At the PBEsol level, ordered Al0.5Ga0.5B2N3 [Pm, no. 6] (2 + 2 superlattice) shows a volume of 7.5 Å³ per atom.

At the HSE06 level, Cd2MnNiO4 [P3m1, no. 156] (2 + 2 superlattice) (remark: not the ground state) shows a net magnetic moment of 0.87 μB per atom.

At the HSE06 level, a 2D form of CdCl2 (two layers, parallel, Cl over Cd) shows a calculated band gap of 5.18 eV.

As measured, MnAlGe (P4/nmm) has an ordered moment of 1.7 μB (Cu2Sb type, for Mn, M(I) site). At the BLYP level, Cu2Sb-type MnAlGe shows a density of states within about 0.4 eV of the Fermi level of 0.571 states/eV per atom, a spin polarisation near the Fermi level of -37.70 % and a largest spin moment on one atom of 1.770 μB.

At the PET-MAD-S 1.6 (machine-learned potential) level, A15 Mo3Al [Pm-3n] shows a volume of 15.2 Å³ per atom.

According to LAK, NiPt2 [Fm-3m, no. 225] has a net magnetic moment of 0.73 μB per atom.

At the MACE-MPA-0 (machine-learned potential) level, CuGaO2 [P3m1, no. 156] shows a formation energy of -1.16 eV per atom.

According to HSE06, a 2D form of PtSSe (two layers, parallel, S over S) (remark: doubtful) has an ionization potential of 5.06 eV.

At the AM05 level, TaInSe2 [P-6m2, no. 187] shows a formation energy of -0.66 eV per atom.

At the rev-vdW-DF2 level, a 2D form of Cr2Se2Te (two layers, turned 180°, Te over Cr) shows a net magnetic moment of 1.21 μB per atom.

At the PBEsol level, CuRuRhNiAl4 [Pm, no. 6] (2 + 2 superlattice) shows a formation energy of -0.68 eV per atom.

At the SevenNet-0 (machine-learned potential) level, BaSrNbTiO6 [P4/mmm, no. 123] (2 + 2 superlattice) shows a bulk modulus of 159 GPa.

When HfO2 (P21/c) is measured, the volume is 11.53 Å³/atom (diffraction). At the SevenNet-0 (machine-learned potential) level, rutile HfO2 shows a volume of 12.7 Å³ per atom.

According to B3LYP, SrCaNCl [R3m, no. 160] has a calculated band gap of 3.66 eV.

According to PBEsol, La2MnCoSiGe [Pmm2, no. 25] (1 + 1 superlattice) has a net magnetic moment of 0.09 μB per atom.

At the r²SCAN level, Pb3CdSe4 [C2/m] (remark: doubtful) shows a mean electron effective mass of 0.23 electron masses.